rock-salt RbF [Fm-3m] | RPBE | bulk elastic modulus: 19 GPa [lab value: bulk modulus 26.2 GPa]
cubic Cs [Fm-3m] | MS2 | atomic volume: 121 A^3/atom [lab value: Cs (Im-3m): volume 110.45 Å³/atom (5 K, diffraction)]
NaCl-type BaO | SCAN | lattice constant a: 5.537 angstrom [lab value: a = 5.539 Å (NaCl type, 298 K)]
tetragonal Mn₂B [I4/mcm] | r2SCANh | atomic volume: 10 A^3/atom [lab value: volume 9.29 Å³/atom (diffraction)]
foordite SnNb₂O₆ | r2SCAN0 | computed band gap Eg: 3.4 eV [lab value: optical gap 2.3 eV (powder, diffuse reflectance)]
pyrite-type MnSe2 [Pa-3] | r2SCANh | E_f: -0.7 eV per atom [lab value: formation enthalpy -180.5 kJ/mol (298 K)]
antifluorite Mg2Sn [Fm-3m] | revPBE | atomic volume: 27 A^3/atom [lab value: volume 25.80 Å³/atom (diffraction)]
ErVO4 [I41/amd] | HSE | lattice constant a: 7.066 angstrom | unit-cell parameter c: 6.219 angstrom [lab value: a = 7.06, c = 6.24 Å (ZrSiO4 type)]
B2 LaMg [Pm-3m] | LAK | lattice constant a: 4.040 angstrom [lab value: a = 3.965 Å (CsCl type, 298 K)]
fluorite TbO2 [Fm-3m], 4f electrons in the valence | r2SCAN0 | lattice constant a: 5.198 angstrom [lab value: a = 5.22 Å (fluorite type)]
3C-SiC [F-43m] | r2SCAN, at 300 K with vibrations | atomic volume: 10 A^3/atom [lab value: volume 10.35 Å³/atom (diffraction)]
face-centered cubic Pb | revPBE | stiffness matrix element C33: 43.9 GPa | stiffness matrix element C44: 15.7 GPa | stiffness matrix element C66: 15.7 GPa [lab value: C44 14.9 GPa (single crystal)]
B2 ScAg | HSE | lattice constant a: 3.433 angstrom [lab value: a = 3.412 Å (CsCl type, 298 K)]
FeGe(OH)6 [P1] | HSEsol | spin magnetic moment of Fe: 3.50 μB
L12 ThRh₃ | MACE-MPA-0 (a learned potential that was trained on PBE), at its own relaxed structure and not DFT's | E_f: -0.7 eV per atom [lab value: formation enthalpy -321.7 kJ/mol (cubic, 298 K)]
argyrodite-type Ag₇AsS₆ | r2SCAN+D4 | lattice constant a: 10.436 angstrom [lab value: a = 10.475 Å (diffraction)]
monoclinic TaNi₃ | RPBE | spin magnetic moment of Ni: 0.00 μB
ZrSiO4 [I41/amd] | DFT-LDA | bulk elastic modulus: 236 GPa [lab value: bulk modulus 227 GPa (zircon, single crystal, linear P-V fit, static compression XRD)]
monoclinic GaCl₃ [C2/m] | HSE | E_f: -1.2 eV per atom [lab value: formation enthalpy -525 kJ/mol (298 K, thermochemical tables)]
trigonal Se [P3₂21] | RPBE (remark: it relaxed far from the starting structure; of the electrons alone, at long wavelengths) | refractive index n: 1.90 | double refraction: 1.02 [lab value: refractive index 2.5 (in the basal plane, 300 K), size of the birefringence 1.04 (trigonal)]
tetragonal LiAlO₂ [P4₁2₁2] | r²SCAN | E_f: -3.0 eV per atom [lab value: formation enthalpy -1190 kJ/mol (298 K, Kubaschewski's thermochemical tables)]
NaAsS2 [P21/c], on the r2SCAN structure | G0W0@r2SCAN | computed minimum direct band gap: 2.52 eV [lab value: band gap 2.23 eV]
rock-salt PbTe [Fm-3m] | PBE+D3 | stiffness matrix element C33: 124 GPa | stiffness matrix element C44: 14.1 GPa | stiffness matrix element C66: 14.1 GPa [lab value: C44 13 GPa (altaite, 298 K)]
Cs₂AgBiBr₆ double perovskite | GGA-PBEsol (remark: without LO-TO splitting) | ω_max(Γ): 175 1/cm [lab value: highest zone-centre phonon 177 cm⁻¹ (by Raman spectroscopy, on a single crystal)]
monoclinic Tl₂Te₃ [Cc] | HSE06+D3 | lattice constant a: 11.813 angstrom | b: 6.543 angstrom | unit-cell parameter c: 10.121 angstrom | beta: 123.39 °
arcanite (K₂SO₄) | PBE0 (remark: the highest of several in any direction) | long-wavelength LO phonon frequency ωLO: 1219 1/cm
tetragonal PbTiO₃ | vdW-DF2 (remark: it relaxed far from the starting structure) | E_f: -2.6 eV per atom [lab value: formation enthalpy -1198.7 kJ/mol (macedonite, 298.15 K)]
tetragonal CsAuI₃ perovskite | HSE06+D3 | lattice constant a: 8.135 angstrom | unit-cell parameter c: 11.914 angstrom [lab value: a = 8.284, c = 12.092 Å (tetragonal distorted perovskite, powder X-ray diffraction)]
cristobalite-like BPO₄, using the r²SCAN-relaxed structure | PBE0 | computed minimum direct band gap: 10.53 eV
YbFe2O4 [R-3m] | HSE06+D3 (remark: D3 may have made this false; near a switch in D3) | θD: 429 K
orthorhombic GeS [Pnma], r2SCAN+rVV10 optimized structure | G0W0@r2SCAN, plus r2SCAN's shift by spin-orbit coupling | computed minimum direct band gap: 1.83 eV [lab value: smallest direct gap 1.6 eV (single crystal, room-temperature absorption)]
CuP2 [P21/c] | B3LYP | atomic volume: 17 A^3/atom [lab value: volume 16.14 Å³/atom (diffraction)]